Calculated properties

formula	space group	system	method	remark	largest single-site spin moment (m$_{max}$) [Bohr magnetons]	experiment
Rh2O3(II)-type alumina	-	Mo substituting for Al ($\mathrm{Mo_{Al}}$), 12.5% Mo-doped	DD-r2SCANH	doubtful: differences from other cells or methods may come from unequal k-meshes, smearings or other settings	1.900	-
KMnF$_{3}$ (potassium manganese fluoride)	-	(100) film, ~9 Å thick, outermost F replaced by H	HSE06	-	4.443	-
NaFeGe2O6	C2/c	-	r2SCAN+rVV10	not the ground state	4.045	ordered moment 3.857 μB (for Fe, 1.5 K, neutron powder diffraction)
FePt$_{2}$Ni$_{5}$	Cmmm	-	HSE06	-	3.572	-
ilmenite NiTiO3	R-3	-	TASK	not the ground state	1.671	ordered moment 2.2 μB (trigonal, for Ni, 4.2 K)
MgSnF$_{6}$ (magnesium hexafluorostannate)	R$\bar{3}$	Bi substituting for Sn ($\mathrm{Bi_{Sn}}$), substitution level 1/4	PBEsol	doubtful: differences from other cells or methods may come from unequal k-meshes, smearings or other settings	0.181	-
VSe$_{2}$ (vanadium diselenide)	R3m	sheet, number of layers: 1	r2SCAN+D3(BJ)	-	1.113	-
NbCrTe$_{5}$ (010)	P2$_{1}$/m	film thickness 9.6 Å	HSE06	-	3.532	-
matlockite-type terbium oxychloride (100)	-	film thickness 5.8 Å	N12-SX	-	5.897	-
CsRb2Ag3As2	R-3m	neutral As vacancy, 32-atom cell	mTASK	-	0.020	-
Fr2MoOCl5	I4mm	(100) surface, 7.3 Å film	HSE06	-	0.483	-
WVO$_{4}$ (001)	P$\bar{4}$2$_{1}$m	film thickness 11.1 Å	HISS	-	1.932	-